Computed values

Pb2CGe (R3m), -0.75% uniaxial strain along [0001] / r2SCAN / unit-cell edge length a 4.099 Å / lattice parameter c 20.71 Å / calculated density 8.249 g cm⁻³ / mean nearest-neighbor separation 2.423 Å / shortest C–neighbor distance in the first coordination shell 2.290 Å / first-shell C bond distance (max.) 2.454 Å
Re2S4Se2Ti (P3m1), pressurized to 2 GPa / r2SCAN+D3(BJ) / unit-cell edge length a 3.311 Å / lattice parameter c 18.17 Å / calculated density 6.799 g cm⁻³ / mean nearest-neighbor separation 2.430 Å / shortest Se–neighbor distance in the first coordination shell 2.512 Å / first-shell Se bond distance (max.) 2.518 Å
In (Im-3m) / r2SCAN / unit-cell edge length a 3.759 Å / calculated density 7.177 g cm⁻³ / mean nearest-neighbor separation 3.256 Å; vs experiment: In (distorted ccp, I4/mmm): density = 7.31 g/cm³
VCoGe2 (P4/nmm) / r2SCAN / unit-cell edge length a 3.630 Å / lattice parameter c 8.161 Å / calculated density 7.879 g cm⁻³ / mean nearest-neighbor separation 2.466 Å / shortest Co–neighbor distance in the first coordination shell 2.320 Å / first-shell Co bond distance (max.) 2.792 Å
ferroelectric lithium tantalate (R3c) / HSE06 / unit-cell edge length a 5.140 Å / lattice parameter c 13.78 Å / calculated density 7.452 g cm⁻³ / mean nearest-neighbor separation 1.938 Å / shortest Ta–neighbor distance in the first coordination shell 1.912 Å / first-shell Ta bond distance (max.) 2.063 Å; vs experiment: a = 5.154, c = 13.784 Å (298 K, melt Ta/Li ratio 1.000), density = 7.454 g/cm³ (trigonal, 298 K, X-ray density)
InGa6As6Sb (R3m), at 6 GPa / r2SCAN / unit-cell edge length a 3.994 Å / lattice parameter c 68.75 Å / calculated density 5.793 g cm⁻³ / mean nearest-neighbor separation 2.416 Å / shortest As–neighbor distance in the first coordination shell 2.385 Å / first-shell As bond distance (max.) 2.571 Å
GeO3Sn (R-3), uniaxial [11-20] strain of +2% / r2SCAN+rVV10 / unit-cell edge length a 4.934 Å / lattice parameter c 20.60 Å / calculated density 5.421 g cm⁻³ / mean nearest-neighbor separation 1.937 Å / shortest O–neighbor distance in the first coordination shell 1.886 Å / first-shell O bond distance (max.) 1.910 Å
Ti2S3Te (P3m1) / r2SCAN+D3(BJ) / unit-cell edge length a 3.482 Å / lattice parameter c 11.99 Å / calculated density 4.211 g cm⁻³ / mean nearest-neighbor separation 2.472 Å / shortest S–neighbor distance in the first coordination shell 2.374 Å / first-shell S bond distance (max.) 2.440 Å
Sb2O2Se (Immm), at 1.5 GPa / r2SCAN / unit-cell edge length a 3.818 Å / b 4.105 Å / lattice parameter c 13.00 Å / calculated density 5.779 g cm⁻³ / mean nearest-neighbor separation 2.359 Å / shortest Se–neighbor distance in the first coordination shell 2.854 Å
AsGaInP (Cm), uniaxial [001] strain of +2% / r2SCAN / unit-cell edge length a 13.55 Å / b 4.064 Å / lattice parameter c 7.221 Å / calculated density 4.924 g cm⁻³ / mean nearest-neighbor separation 2.451 Å / shortest In–neighbor distance in the first coordination shell 2.521 Å
C5H5BrClN (Pca2_1), pressurized to 1.5 GPa / r2SCAN+D3(BJ) / unit-cell edge length a 14.18 Å / b 4.040 Å / lattice parameter c 10.30 Å / calculated density 2.188 g cm⁻³ / mean nearest-neighbor separation 1.221 Å / shortest H–neighbor distance in the first coordination shell 1.068 Å; vs experiment: C5H5BrClN (Pca21): a = 14.274, b = 4.44, c = 10.581 Å (297 K, X-ray diffraction, on the paper's own axes)
CrB2 (R-3m), -2.4% biaxial strain in the (10-10) plane / r2SCAN / unit-cell edge length a 2.912 Å / lattice parameter c 18.65 Å / calculated density 5.450 g cm⁻³ / mean nearest-neighbor separation 1.830 Å / shortest Cr–neighbor distance in the first coordination shell 2.049 Å / first-shell Cr bond distance (max.) 2.197 Å; vs experiment: unstrained CrB2 (AlB2 type, P6/mmm): density = 5.16 g/cm³ (X-ray)
lanthanum titanium oxide (La4Ti3O12) (R-3) / r2SCAN / unit-cell edge length a 5.565 Å / lattice parameter c 26.20 Å / calculated density 6.317 g cm⁻³ / mean nearest-neighbor separation 2.024 Å / shortest O–neighbor distance in the first coordination shell 1.870 Å / first-shell O bond distance (max.) 2.097 Å; vs experiment: a = 5.551, c = 26.178 Å (12R)
CdGeMg2S4 (Cm), +3% (001) biaxial strain / r2SCAN+rVV10 / unit-cell edge length a 5.476 Å / b 5.463 Å / lattice parameter c 10.52 Å / calculated density 3.821 g cm⁻³ / mean nearest-neighbor separation 2.524 Å / first-shell Ge bond distance (max.) 3.023 Å
Sr-Pt-Pb compound SrPtPb (P2_13) / r2SCAN / unit-cell edge length a 7.120 Å / calculated density 9.016 g cm⁻³ / mean nearest-neighbor separation 2.850 Å / shortest Pt–neighbor distance in the first coordination shell 2.694 Å / first-shell Pt bond distance (max.) 2.694 Å
SSe2TeW2 (P3m1), +1.6% (0001) biaxial strain / HSE06+D3 / unit-cell edge length a 3.338 Å / lattice parameter c 13.19 Å / calculated density 8.941 g cm⁻³ / mean nearest-neighbor separation 2.521 Å / shortest W–neighbor distance in the first coordination shell 2.430 Å / first-shell W bond distance (max.) 2.687 Å